Computed values

DFT (PBEsol) run on Ge1 Pt2 Si1 (Pmn2₁, orthorhombic) finished: atomic volume = 15.5 A^3/atom
PBE+D3(BJ) run on 3R-tungsten(IV) selenide finished: atomic volume = 19.9 A^3/atom; vs lab value: WSe2 (P63/mmc): volume = 20.26 Å³/atom (diffraction)
SevenNet-0 (machine-learned potential) run on Pd1 Rh1 (P4/mmm, tetragonal) finished: atomic volume = 14.8 A^3/atom
SevenNet-l3i5 (machine-learned potential) run on As2 Pt1 Zn1 (R3m, rhombohedral) (remark: doubtful: it relaxed to a cell whose proportions differ from the given one's by over 8%) finished: atomic volume = 22.6 A^3/atom
GFN1-xTB (tight binding) run on zinc-blende SiGe finished: atomic volume = 23.1 A^3/atom
SevenNet-0 (machine-learned potential) run on Si3Ge (Imm2) finished: atomic volume = 21.3 A^3/atom
DFT (PBE) run on Ca4Zr4S7O5 (P1) finished: atomic volume = 19.9 A^3/atom
DFT (PBE) run on CsI (Fm-3m) finished: atomic volume = 60.7 A^3/atom; vs lab value: CsI (Pm-3m): volume = 47.62 Å³/atom (diffraction)
DFT (PBEsol) run on Al1 Ga1 O6 V2 (R3, rhombohedral) finished: atomic volume = 9.5 A^3/atom
Stillinger-Weber (force field) run on S1 Se1 Zn2 (Pmn2₁, orthorhombic) finished: atomic volume = 21.4 A^3/atom
PET-MAD-S 1.6 (machine-learned potential) run on As1 B1 In1 P1 (Pmn2₁, orthorhombic) finished: atomic volume = 18.8 A^3/atom
DFT (PBE) run on Co1 Fe2 (Cmme, orthorhombic) finished: atomic volume = 11.5 A^3/atom
SevenNet-l3i5 (machine-learned potential) run on Ge1 Mg3 P6 Si2 (P31m, trigonal) finished: atomic volume = 22.2 A^3/atom
DFT (PBE) run on Ni1 Pd1 (R-3m, rhombohedral) finished: atomic volume = 13.4 A^3/atom
r2SCAN meta-GGA run on HfTiSnSiO8 (I-4m2) finished: atomic volume = 11.4 A^3/atom
PET-OMAD-S (machine-learned potential) run on tin(IV) sulfide (Fd-3m, cubic) finished: atomic volume = 22.9 A^3/atom